Computed values

According to GGA-PBE, zinc-blende InAs (F-43m) has a volume per atom of 30 Å³/atom. Measurements on InAs (F-43m) find a volume of 27.79 Å³/atom (diffraction).

According to GGA-PBE, hexagonal sodium antimonide has a volume per atom of 30 Å³/atom. Experiment gives it a volume of 29.48 Å³/atom (diffraction).

At the r2SCAN meta-GGA level, In$_{3}$AlO$_{6}$ (R3) shows a volume per atom of 12 Å³/atom.

According to PBE+D3(BJ), bismuth telluride (R$\bar{3}$m) has a volume per atom of 34 Å³/atom. When Bi2Te3 (R-3m) is measured, the volume is 33.87 Å³/atom (diffraction).

At the PET-OMAD-S (machine-learned potential) level, corundum-type indium(III) sulfide shows a volume per atom of 22 Å³/atom. In the lab, In2S3 (R-3c) shows a volume of 21.83 Å³/atom (diffraction).

According to GGA-PBEsol, HfNb2CN2 (C2/m) has a volume per atom of 11 Å³/atom.

According to GGA-PBEsol, Pd4TeSeS6 (P1) has a volume per atom of 20 Å³/atom.

At the GGA-PBE level, Pb$_{2}$TeS (P4/mmm) shows a volume per atom of 31 Å³/atom.

According to GGA-PBEsol, In$_{4}$GaAs$_{5}$ (Imm2) has a volume per atom of 27 Å³/atom.

According to MACE-MPA-0 (machine-learned potential), vacancy-ordered double perovskite cesium chloroplatinate has a volume per atom of 34 Å³/atom. In the lab, it shows a volume of 29.35 Å³/atom (diffraction).

At the PET-OMat-S (machine-learned potential) level, WMoSi$_{4}$ (P4/mmm) shows a volume per atom of 14 Å³/atom.

At the MACE-MPA-0 (machine-learned potential) level, Li$_{3}$In (Fm$\bar{3}$m) shows a volume per atom of 19 Å³/atom.

At the Buckingham (force field) level, titanium dioxide (P6$_{2}$22) shows a volume per atom of 21 Å³/atom. When TiO2 (P42/mnm) is measured, the volume is 10.40 Å³/atom (diffraction).

According to vdW-DF-cx, NaLiH$_{2}$ (P4/mmm) has a volume per atom of 12 Å³/atom.

At the r2SCAN meta-GGA level, KTlTiF$_{6}$ (P3m1) shows a volume per atom of 15 Å³/atom.

At the SevenNet-l3i5 (machine-learned potential) level, InGaN$_{2}$ (Cm) shows a volume per atom of 14 Å³/atom.

According to GGA-PBE, η2-AlCu (C2/m) has a volume per atom of 14 Å³/atom. Experimentally, it has a volume of 14.03 Å³/atom (diffraction).

According to SevenNet-0+D3(BJ) (machine-learned potential), Bi2ScSbSe2Te4 (Pm) has a volume per atom of 30 Å³/atom.

At the vdW-DF-cx level, rock-salt sodium bromide shows a volume per atom of 27 Å³/atom. Experiment gives it a volume of 26.64 Å³/atom (diffraction).

At the DFT-LDA level, luzonite-type In3GaAs4 (P-43m) shows a volume per atom of 26 Å³/atom.

At the PET-OMat-S (machine-learned potential) level, AlGa$_{3}$Sb$_{2}$As$_{2}$ (Fmm2) shows a volume per atom of 27 Å³/atom.

At the SevenNet-0 (machine-learned potential) level, NaMnFeAs2 (Cmme) shows a volume per atom of 18 Å³/atom.

According to GGA-PBE, hafnium germanate (Cmmm) has a volume per atom of 11 Å³/atom. As measured, HfGeO4 (I41/a) has a volume of 10.34 Å³/atom (diffraction).

According to WC, aluminium fluoride (R$\bar{3}$m) has a volume per atom of 12 Å³/atom. In the lab, AlF3 (R-3c) shows a volume of 10.92 Å³/atom (diffraction).

According to GGA-PBE, fluorite strontium fluoride (Fm$\bar{3}$m) has a volume per atom of 17 Å³/atom. Experiment gives SrF2 (Fm-3m) a volume of 16.26 Å³/atom (diffraction).

At the PET-OMat-S (machine-learned potential) level, CoMnP$_{2}$ (Pmn2$_{1}$) shows a volume per atom of 12 Å³/atom.

At the GGA-PBEsol level, ZrTiCo2Sb2 (P-4m2) shows a volume per atom of 17 Å³/atom.

At the CHGNet 0.3.0 (machine-learned potential) level, VPt3 (Pm-3m) shows a volume per atom of 15 Å³/atom. In experiments on VPt3 (Pm-3m), the volume is 14.59 Å³/atom (diffraction).

At the MACE-MPA-0 (machine-learned potential) level, LuFeAlO4 (Cm) shows a volume per atom of 12 Å³/atom.

According to GGA-PBEsol, W3Ag (Cmmm) has a volume per atom of 16 Å³/atom.

At the PBE+D3(BJ) level, Ta2W2Se7Te (Cm) shows a volume per atom of 21 Å³/atom.

According to GGA-PBEsol, In$_{2}$Ga$_{2}$AlP$_{5}$ (R3m) has a volume per atom of 22 Å³/atom.